First-principles data

Crystal & Symmetry & Case & Functional & Remark & Result & experimental value \\
\hline
K2B12H12 & Fm-3 & - & r²SCAN & - & E$_{form}$ -0.41 eV/atom & - \\
Hf$_2$Ga (001) surface & I4/mcm, No. 140 & - & r²SCAN & - & surface energy σ 2.07 J/m2 & - \\
Mg$_4$Cu & I4/m, No. 87 & - & r²SCAN & - & K$_0$ 48 GPa & - \\
ScNiSi & Pnma & - & r²SCAN & - & V/N 14.7 Å3/atom & volume 14.81 Å³/atom (diffraction) \\
rhombohedral FeF3 & R-3c & transition: Néel & HSE06 fit to orders, Monte Carlo & - & T_N from exchange constants fitted to HSE06 energies of spin configurations 354 K & Néel temperature 363.11 K (rhombohedral, Mossbauer) \\
Al2SeS2 & Cc & - & r²SCAN+rVV10 & - & V/N 22.4 Å3/atom & - \\
perovskite TbRhO$_3$ & - & - & DD-r²SCANH & 4f levels left out & theoretical band gap 2.29 eV & - \\
Co$_4$SnS$_8$ (210) surface & F$\bar{4}$3m, No. 216 & spin-unpolarized & r²SCAN & - & surface energy σ 0.54 J/m2 & - \\
Pd$_4$SnSi & Pnma, No. 62 & - & r²SCAN+rVV10 & - & net magnetic moment μ 0.00 μB per atom & - \\
CeYRh$_4$ & F$\bar{4}$3m, No. 216 & - & r²SCAN & - & theoretical band gap 0.00 eV & - \\
Cu2ZrSn & Fm-3m & - & r²SCAN & - & net magnetic moment μ 0.00 μB per atom & - \\
Th2S3-type dititanium trioxide & Pnma, No. 62 & - & r²SCAN+U & - & V/N 9.2 Å3/atom & Ti2O3 (R-3c): volume 10.53 Å³/atom (diffraction) \\